DFT results

| Formula | Symmetry | Case | Theory | Remark | Result | experiment |
|---|---|---|---|---|---|---|
| ZrTiMn2Co2 | #20 | - | MACE-MPA-0 (machine-learned potential) | - | heat of formation -0.29 eV/atom | - |
| Y2AsSb | #156 | under 6 GPa | r²SCAN+rVV10 | - | DOS within ~0.2 eV of EF 0.147 states/eV per atom | - |
| CoPt3 | Pm-3m | +1.5% uniaxial strain along [110] | r²SCAN | - | total magnetic moment per atom 0.77 μ_B/atom | unstrained Co0.25Pt0.75 (Pm-3m): saturation moment per atom = 0.7 μB |
| CaAgZnSi2 | #5 | - | HSE | doubtful: it includes the strain energy of another functional's geometry | heat of formation -0.30 eV/atom | - |
| CeIrAl4Ga2 | #123 | under 1.5 GPa | r²SCAN | - | length of lattice vector a 4.201 angstrom; c lattice constant 8.164 angstrom; density 6.680 g cm⁻³; ⟨dNN⟩ 2.557 angstrom; shortest Ce nearest-neighbour distance 3.197 angstrom; largest Ce–ligand distance in the first coordination shell 3.433 angstrom | - |
| TaSiC2 | #156 | +1.6% isotropic strain within the (0001) plane | LDA | - | DOS within ~0.4 eV of EF 0.334 states/eV per atom | - |
| Sn3CdS4 | Pm-3m | - | GGA-PBEsol | - | atomic volume 22.6 Å3/atom | - |
| NiIn4 | #229 | - | r²SCAN | - | density 7.540 g cm⁻³; ⟨dNN⟩ 2.646 angstrom; length of lattice vector a 6.110 angstrom; ⟨dNN⟩ (Ni site, 8-fold coordination) 2.646 angstrom | - |